Calculated properties

FeTi<sub>2</sub>NbO<sub>8</sub> in C2/m was studied in r2SCAN+U (remark: without LO-TO splitting), where its maximum zone-center phonon frequency (no LO-TO splitting) equals 830 1/cm.
orthorhombic CaNbO<sub>3</sub> was studied in G₀W₀@r2SCAN, where its G0W0 band narrowing at the Fermi level (r2SCAN starting point) equals 8 %, its occupied bandwidth from G₀W₀ on top of r²SCAN equals 0.95 eV and its G_0W_0(r²SCAN) QP spectral weight Z at the Fermi energy equals 0.60.
Within r2SCAN, intrinsic part, bands filled at 300 K, YHf<sub>2</sub>N<sub>2</sub> in R-3m is found to have a spin Hall conductivity σ<sub>SH</sub> from the r2SCAN meta-GGA of -440 ħ/e S/cm and a r²SCAN intrinsic SHC for a spin current polarized along its flow direction of 22 ħ/e S/cm.
Within r2SCAN, MgGe<sub>3</sub>P<sub>2</sub> in I-4m2 is found to have a formation energy per atom of -0.2 eV per atom.
Within a thermal average over PBEsol's bands (fitted to HSE06's, with spin-orbit coupling), LiTaCoGa in F-43m (carriers: electrons) is found to have a HSE06 conductivity effective mass of electrons of 2.269 m_e.
Within r2SCAN, Ti<sub>6</sub>Fe<sub>15</sub>Si<sub>7</sub> in R-3 is found to have a formation energy per atom of -0.5 eV per atom.
chalcopyrite ZnGeSb2 in I-42d was studied in r2SCANh, where its magnetic moment per atom equals 0.0 μB/atom.
Within r2SCAN, the (10-11) face of Cs<sub>6</sub>PtBi<sub>2</sub> in R-3m is found to have a specific surface energy of 0.1 J m-2.
Within r2SCAN, Cs<sub>4</sub>K<sub>2</sub>Ti<sub>2</sub>O<sub>7</sub> in P2<sub>1</sub>/c is found to have a mass density of 4.05 g cm⁻³, a ΔE vs. competing phases of 4 meV atom⁻¹ and a cohesive energy per atom of 4.65 eV per atom.
Within r2SCAN+rVV10, Zn<sub>2</sub>SnSeSCl<sub>4</sub> in Pmm2 is found to have a computed Kane energy at the minimum direct band gap of 0.00 eV.
The (1 1 3) face of Li<sub>2</sub>MgCrRe<sub>2</sub>B<sub>6</sub>P<sub>12</sub> in Cmc2<sub>1</sub> (non-spin-polarized) was studied in r2SCAN (remark: may be polar), where its specific surface energy equals 1.8 J m-2.
Se<sub>11</sub>S in C2 was studied in r2SCAN+rVV10, where its atomic volume equals 27 A^3/atom.
2H-MoS2 in P63/mmc (temperature: 300) was studied in HSE06+D3, where its lattice thermal conductivity along the c axis at 300 K (BTE, HSE06) equals 7.85 W/(m·K). Experiment gives it a thermal conductivity of 4.75 W/(m K) (along c, 295 K, time-domain thermoreflectance).
Within r2SCAN, TlPdF<sub>5</sub> in P2<sub>1</sub>2<sub>1</sub>2<sub>1</sub> is found to have a shear elastic modulus of 9 GPa and a Young's modulus E of 23 GPa.
GaSbSe in Pnma (wavelength: 980, thickness: 1000, diameter: 20, bias: 1, gap: HSE06, bands: hse06) was studied in a photodiode's simulation (drift-diffusion, with HSE06's gap and carriers and r2SCAN+rVV10's spectrum) (remark: for evenly absorbed light, since the calculation absorbs none), where its bandwidth (BW) as a photodiode equals 16.84 GHz and its photocurrent density at saturation equals 2288.1 A/cm².
Within DD-r2SCANH with spin-orbit coupling, Zn(OH)<sub>2</sub>·H<sub>2</sub>O in P31c is found to have a computed bandgap of 8.4 eV.
Within r2SCAN+rVV10, BeInAsTe in R3m is found to have a formation energy per atom of -0.4 eV per atom.
AgScS<sub>2</sub> in R3m was studied in G0W0 with spin-orbit coupling, where its computed bandgap equals 2.4 eV.
AlB2 in P6/mmm was studied in r2SCAN, where its atomic volume equals 8 A^3/atom.
Within r2SCAN, ordered Zr<sub>0.25</sub>Ti<sub>0.75</sub>B<sub>2</sub> in P6/mmm is found to have a ρ(300 K) of 7 μΩ cm.
MgReB<sub>4</sub> in Pbam (non-spin-polarized) was studied in r2SCAN+rVV10, where its atomic volume equals 10 A^3/atom.
Within HSE06 with independent particles, at long wavelengths, BeZn<sub>3</sub>Al<sub>4</sub>Sb<sub>4</sub>Te<sub>4</sub> in Pm (wavelength: 248) is found to have a static refractive index (HSE06, independent-particle approximation) of 2.86 and a static birefringence Δn (HSE06, IPA) of 0.021.
Within r2SCAN+U+rVV10, the (01-18) face of SrNiO<sub>3</sub> in R32 (non-spin-polarized) is found to have a specific surface energy of 1.7 J m-2.
InGa<sub>2</sub>N<sub>3</sub> in Pna2<sub>1</sub> was studied in r2SCAN+rVV10, where its shear elastic modulus equals 89 GPa and its Young's modulus E equals 230 GPa.
Cs<sub>2</sub>HgCd<sub>2</sub>Te<sub>3</sub>S in C2 was studied in r2SCAN, where its computed bandgap equals 1.8 eV.
Within QSGW with the vertex, Na<sub>3</sub>BiSb<sub>2</sub>Se<sub>6</sub> in P-1 is found to have a vertex-corrected QSGW band gap of 1.84 eV and a minimum direct band gap from QSGW with vertex corrections of 1.94 eV.
Within r2SCAN+rVV10, Bi4Te5S in R-3m is found to have a bulk modulus B<sub>0</sub> of 30 GPa.
Within r2SCAN, Lu<sub>2</sub>ScAlO<sub>6</sub> in P2<sub>1</sub>/c is found to have a mass density of 7.90 g cm⁻³, a ΔE vs. competing phases of 38 meV atom⁻¹ and a cohesive energy per atom of 7.03 eV per atom.
NaTmF<sub>4</sub> in P3 was studied in r2SCAN, where its atomic volume equals 11 A^3/atom.
Bi<sub>2</sub>CdMnO<sub>6</sub> in R3 was studied in r2SCAN+U (remark: the magnetic order is undecided), where its magnetic moment per atom equals 0.3 μB/atom.
Ca<sub>2</sub>Rh<sub>3</sub>Sb in R-3m was studied in r2SCAN, where its mass density equals 7.42 g cm⁻³, its ΔE vs. competing phases equals -4 meV atom⁻¹ and its density of states at the Fermi level equals 0.52 per eV per atom.
Within r2SCAN, LiSn<sub>2</sub>As<sub>2</sub> in R-3m is found to have a phonon-limited resistivity at 300 K along the most conductive direction (r2SCAN) of 78.51 μΩ cm, a maximum-to-minimum directional resistivity ratio from the r²SCAN functional of 1.20, a phonon-limited resistivity at 77 K from the Ziman formula (r2SCAN) of 18.10 μΩ cm, a temperature coefficient of resistivity (TCR) due to electron-phonon scattering at 300 K, calculated with r2SCAN of 0.343 % per K, a Drude relaxation time at 300 K (r2SCAN) of 5.3 fs and an intraband plasma energy at the r2SCAN level of 3.32 eV.